DFT results

| Compound | Symmetry | Case | Functional | Remark | Result | measured |
|---|---|---|---|---|---|---|
| orthorhombic AlPO4 | #65 | - | OFR2 | - | cell volume per atom 8 Å³ per atom | AlPO4 (P3121): volume = 12.89 Å³/atom (diffraction) |
| orthorhombic BrF5 | #36 | at 1.5 gigapascals | r²SCAN+D3(BJ) | - | a-axis lattice constant 6.143 Å; lattice constant b 6.928 Å; c lattice constant 7.659 Å; D_calc 3.564 g/cm³; mean NN distance 1.767 Å; shortest F–neighbor distance in the first coordination shell 1.714 Å | BrF5 (Cmc21) at ambient pressure: density = 3.09 g/cm³ (212 K) |
| Cs4BaSr3As2Sb2 | Fmm2 | - | PET-OMAD-S+D3(BJ) (machine-learned potential) | - | VRH shear modulus G 6.96 GPa; aggregate Young's modulus Y (VRH) 18.50 GPa; highest zone-center phonon frequency of the computed cell 160.4 1/cm; Cs2Sr2AsSb–Cs2Ba2AsSb mixing energy (P4mm endmembers as reference) 4.062 meV per atom; Poisson's ratio ν_H in the Hill approximation 0.329; longitudinal wave speed c_L in a polycrystal 2.475 km s⁻¹ | - |
| monoclinic InYI4 | #12 | - | vdW-DF3-opt1 | - | cell volume per atom 41 Å³ per atom | - |
| rhombohedral Pt2Nb3Ta3 | #155 | - | BLYP | doubtful: it includes the strain energy of another functional's geometry | formation energy per atom -0.4 eV atom⁻¹ | - |
| rhombohedral Ga3In2As3Sb2 | #160 | - | PBEsol+D3(BJ) | - | formation energy per atom -0.1 eV atom⁻¹ | - |
| monoclinic Sn5SiC6 | #8 | - | r2SCAN meta-GGA | - | bulk modulus B 125 GPa | - |
| orthorhombic Al2NiCo | #26 | - | HISS | doubtful: it relaxed to a cell whose proportions differ from the given one's by over 8% | cell volume per atom 12 Å³ per atom | - |
| rhombohedral Au2Pt3 | #166 | - | HSE06 hybrid DFT | - | cell volume per atom 16 Å³ per atom | - |
| YRu2GeSi | I4mm | +3% biaxial strain in the (001) plane | optB86b-vdW | - | total energy per atom referenced to zero strain 24.77 meV per atom; mean in-plane stress (negative in compression) 7.717 GPa | - |
| tetragonal rutile SnO2 | - | -3% [001] uniaxial strain | HSE06 hybrid DFT | - | cell volume per atom 12 Å³ per atom | unstrained SnO2 (P42/mnm): volume = 11.91 Å³/atom (diffraction) |
| Ni2Sn | Fd-3m | - | DFT (PBEsol) | - | bulk modulus B 154 GPa | - |
| cubic InCu3C | #221 | lattice parameters set to Ni3InC values | DFT (PBEsol) | without LO-TO splitting | top zone-centre optical mode 700 1/cm | - |
| orthorhombic CuNiCa | #74 | - | PET-OMat-S (machine-learned potential) | - | lowest optical-branch frequency at the BZ center (negative for an imaginary mode) 111.0 1/cm | - |
| trigonal CdLiRbO2 | #156 | - | r²SCAN+D3(BJ) | - | mean high-frequency relative permittivity 3.732; n_∞ (orientational average) 1.932 | - |
| Ge2N2O | Cmc21 | -1% uniaxial strain along [010] | HSE06 hybrid DFT | - | theoretical direct gap E_g,dir 4.588 eV | - |
| cubic GaCuRh2 | #225 | - | LDA+SOC | - | lowest optical-branch frequency at the BZ center (negative for an imaginary mode) 178.6 1/cm | - |
| orthorhombic Al2Ga3P3As2 | #44 | lattice parameters set to In3Al2P3As2 values | MACE-MPA-0 (machine-learned potential) | - | lowest optical-branch frequency at the BZ center (negative for an imaginary mode) 64.14 1/cm | - |
| monoclinic Al2InS3 | #12 | - | r²SCAN+D3(BJ) | - | mean S NN distance 2.289 Å | - |
| trigonal YLa3Se6 | #156 | - | MACE-MPA-0 (machine-learned potential) | - | bulk modulus B 52 GPa | - |
| monoclinic SnZnLi2STe3 | #8 | - | HISS | - | average electron effective mass 0.26 m₀ | - |
| Ti5MoCo4 | P4/mmm | -0.75% biaxial strain in the (110) plane | MACE-MPA-0 (machine-learned potential) | without LO-TO splitting | top zone-centre optical mode 317 1/cm | - |
| orthorhombic TaGaO4 | #65 | - | DFT (PBEsol) | - | average electron effective mass 0.60 m₀ | - |
| rhombohedral Zn4CdSeTe4 | #160 | -1.2% (10-10) biaxial strain | r2SCAN meta-GGA | - | lowest optical-branch frequency at the BZ center (negative for an imaginary mode) 25.15 1/cm | - |
| trigonal PbAgRbF6 | #149 | - | optB88-vdW | doubtful: it relaxed to a cell whose proportions differ from the given one's by over 8% | formation energy per atom -2.1 eV atom⁻¹ | - |
| monoclinic Rb3ICl2F6 | #12 | - | r2SCAN meta-GGA | - | average electron effective mass 1.17 m₀ | - |
| rhombohedral Cd5SeTe4 | #160 | lattice parameters set to Hg5SeTe4 values | DFT (PBEsol) | - | lowest optical-branch frequency at the BZ center (negative for an imaginary mode) 21.33 1/cm | - |
| trigonal W2ScCsO8 | #164 | - | r2SCAN meta-GGA | - | theoretical E_gap 4.6 eV | - |
| orthorhombic CuRh2Mo | #47 | - | DFT (PBEsol) | - | density of states within about 0.2 eV of the Fermi energy 0.630 states/eV per atom; average v_F 5.152 10⁵ m/s; VRH shear modulus G 121.0 GPa; aggregate Young's modulus Y (VRH) 315.0 GPa; directionally averaged bare plasma frequency 6.234 eV; ρ_0λ averaged over transport directions 7.565 10⁻¹⁶ Ω m² | - |
| trigonal IrAgCs2Cl6 | #164 | - | HSE06 hybrid DFT | - | formation energy per atom -1.3 eV atom⁻¹ | - |
| monoclinic GaAlFe4Zr4 | #12 | - | DFT (PBEsol) | - | longitudinal wave speed c_L in a polycrystal 5.597 km s⁻¹; aggregate shear-wave velocity V_S 2.678 km s⁻¹; Θ_D (elastic) 358.5 K | - |
| cubic CoMn2Ge | #216 | strained +4.5% in shear between [110] and [001] | DFT (PBEsol) | doubtful | net magnetic moment μ 0.8 μB/atom | unstrained CoMn2Ge (F-43m): saturation moment per atom = 0.7475 μB (polycrystal, 5 K, SQUID) |